First-principles data

| crystal | symmetry | system | functional | remark | result | experiment |
|---|---|---|---|---|---|---|
| GeSi3 | P3m1 | -1% biaxial strain in the (10-10) plane | GW (G0W0 from PBE) | - | computed energy band gap 0.71 eV | - |
| NbTaSe₈ | P422 | - | PET-OMat-S (machine-learned potential) | - | average volume per atom 22.9 Å³ per atom | - |
| fcc Co | - | -2.4% (001) biaxial strain | r²SCAN | - | net spin moment 1.83 μB/atom | unstrained Co (fcc, Fm-3m): saturation moment per atom 1.7 μB (approximate value) |
| PdCo₁₀Fe₃ | P3m1 | - | EAM (force field) | without LO-TO splitting | top zone-centre optical mode 310 cm-1 | - |
| half-Heusler ScNiBi | F-43m | - | r²SCAN | - | computed energy band gap 0.25 eV | - |
| WO3 | Cmcm | +4.5% shear strain between [001] and [100] | MACE-MPA-0 (machine-learned potential) | without LO-TO splitting | top zone-centre optical mode 868 cm-1 | - |
| GaZn₂AgO₄ | P2/m | under 2 GPa pressure | PBEsol | - | electron effective mass 0.42 mₑ | - |
| Ni₂Co₃Fe₃ | Pmmm | under 6 GPa pressure | MEAM (force field) | - | average volume per atom 11.0 Å³ per atom | - |
| Ti₄ZrHfN₆ | P3m1 | - | HSE06 | - | computed energy band gap 0.00 eV | - |
| wurtzite AlN | P63mc | - | PBE | - | average volume per atom 10.6 Å³ per atom | volume 10.43 Å³/atom (diffraction) |
| V₄Li₃NaO₁₂ | C2 | - | PBE+U | - | lattice constant a 11.37 Å; lattice parameter b 11.89 Å; c-axis length 5.821 Å; conventional-cell β 120.6 ° | - |
| AlGaN₂ | P3m1 | uniaxially strained by -1% along [0001] | PBEsol | - | computed energy band gap 2.78 eV | - |